Calculated properties

SnZrSe3 (space group R3m) / SevenNet-l3i5 (machine-learned potential) / shear modulus (Hill average) 10.22 GPa / Young's modulus (Hill average) 28.59 GPa / elastic constant C11 69.08 GPa / elastic constant C12 41.36 GPa / elastic constant C13 35.73 GPa / elastic constant C33 62.39 GPa
Ga3PAs2 (space group I-4m2) / PET-OMAD-S (machine-learned potential) / shear modulus (Hill average) 38.65 GPa / Young's modulus (Hill average) 97.62 GPa / elastic constant C11 129.8 GPa / elastic constant C12 25.76 GPa / elastic constant C13 50.92 GPa / elastic constant C33 102.3 GPa
wurtzite ZnS (space group P63mc) / DFT (PBEsol) / shear modulus (Hill average) 33.99 GPa / Young's modulus (Hill average) 89.23 GPa / elastic constant C11 127.0 GPa / elastic constant C12 60.48 GPa / elastic constant C13 47.02 GPa; vs observed: shear modulus = 33.3 GPa (single crystal), Young's modulus = 87.3 GPa (single crystal), C11 = 124 GPa (single crystal, ultrasonic), C12 = 66.3 GPa, C13 = 45 GPa (wurtzite (2H), single crystal, 298 K)
Ti2Pt2SiGe (space group P-4m2) / DFT (PBE) / lattice constant a 4.200 Å / lattice constant c 11.89 Å / density 9.285 g/cm³ / mean distance to the nearest neighbour 2.563 Å / shortest distance from Pt to its first shell of neighbours 2.541 Å / longest distance from Pt to its first shell of neighbours 2.604 Å
InP (indium phosphide) (space group P63mc), pressure: 10 GPa / DFT-LDA (remark: doubtful) / static dielectric constant 11.7; vs observed: InP (F-43m) at ambient pressure: static permittivity = 12.5 (300 K)
CuCo2AlO4 (space group C2/m), +0.75% biaxial strain in the (001) plane / DFT (PBE) / density of states within about 0.2 eV of the Fermi level 0.352 states/eV per atom / energy relative to the unstrained cell 1.201 meV/atom / mean in-plane stress, positive in tension 2.428 GPa
PtNi4Si10 (platinum nickel silicide) (space group Immm) / DFT (PBE) / density of states within about 0.4 eV of the Fermi level 0.283 states/eV per atom
RuAl3 intermetallic (space group P-6m2) / DFT (PBEsol) / density of states within about 0.2 eV of the Fermi level 0.582 states/eV per atom